{"formula": "MgYAuAg", "sg": "F-43m", "xc": "PET-OMAD-S (machine-learned potential)", "longitudinal sound velocity v_l (polycrystalline) [km s⁻¹]": 3.580, "v_t (polycrystal) [km s⁻¹]": 1.631, "elastic Debye temperature θ_D [K]": 201.2}
{"formula": "Cs2NaRhCl6", "sg": "Fm-3m", "xc": "PET-MAD-S 1.6 (machine-learned potential)", "longitudinal sound velocity v_l (polycrystalline) [km s⁻¹]": 3.514, "v_t (polycrystal) [km s⁻¹]": 2.061, "elastic Debye temperature θ_D [K]": 226.3}
{"formula": "MgAg5", "sg": "F-43m", "xc": "MACE-MPA-0 (machine-learned potential)", "longitudinal sound velocity v_l (polycrystalline) [km s⁻¹]": 3.556, "v_t (polycrystal) [km s⁻¹]": 1.718, "elastic Debye temperature θ_D [K]": 212.9}
{"formula": "MgZnCuInS4", "sg": "I-4", "xc": "PBEsol", "longitudinal sound velocity v_l (polycrystalline) [km s⁻¹]": 5.149, "v_t (polycrystal) [km s⁻¹]": 2.518, "elastic Debye temperature θ_D [K]": 306.2}
{"formula": "ZrAl2B6", "sg": "R-3m", "xc": "PBEsol", "longitudinal sound velocity v_l (polycrystalline) [km s⁻¹]": 9.353, "v_t (polycrystal) [km s⁻¹]": 5.444, "elastic Debye temperature θ_D [K]": 858.0}
{"formula": "IrGe", "sg": "P213", "xc": "MACE-MPA-0 (machine-learned potential)", "longitudinal sound velocity v_l (polycrystalline) [km s⁻¹]": 4.311, "v_t (polycrystal) [km s⁻¹]": 1.798, "elastic Debye temperature θ_D [K]": 247.4, "measured": "IrGe (Pnma): Debye temperature = 160 K (polycrystal, calorimetric, T^3 term of normal-state low-temperature heat capacity)"}
{"formula": "TiIrCoIn", "sg": "F-43m", "xc": "SevenNet-l3i5 (machine-learned potential)", "longitudinal sound velocity v_l (polycrystalline) [km s⁻¹]": 3.976, "v_t (polycrystal) [km s⁻¹]": 0.699, "elastic Debye temperature θ_D [K]": 95.92}
{"formula": "ordered Ba0.25Sr0.75HN", "sg": "Imm2", "xc": "PBEsol", "longitudinal sound velocity v_l (polycrystalline) [km s⁻¹]": 3.911, "v_t (polycrystal) [km s⁻¹]": 1.771, "elastic Debye temperature θ_D [K]": 238.8}
{"formula": "SrCa4Bi2O2", "sg": "Pmm2", "xc": "PBEsol", "longitudinal sound velocity v_l (polycrystalline) [km s⁻¹]": 4.243, "v_t (polycrystal) [km s⁻¹]": 2.458, "elastic Debye temperature θ_D [K]": 279.7}
{"formula": "ordered TiSi0.25Ge0.75", "sg": "Cm", "xc": "PBEsol", "longitudinal sound velocity v_l (polycrystalline) [km s⁻¹]": 6.487, "v_t (polycrystal) [km s⁻¹]": 3.679, "elastic Debye temperature θ_D [K]": 490.2}
{"formula": "AgCuSb", "sg": "F-43m", "xc": "PET-OMAD-S (machine-learned potential)", "longitudinal sound velocity v_l (polycrystalline) [km s⁻¹]": 3.635, "v_t (polycrystal) [km s⁻¹]": 1.546, "elastic Debye temperature θ_D [K]": 195.4}
{"formula": "PtAlPb", "sg": "F-43m", "xc": "PET-OMAD-S (machine-learned potential)", "longitudinal sound velocity v_l (polycrystalline) [km s⁻¹]": 3.331, "v_t (polycrystal) [km s⁻¹]": 1.123, "elastic Debye temperature θ_D [K]": 138.1}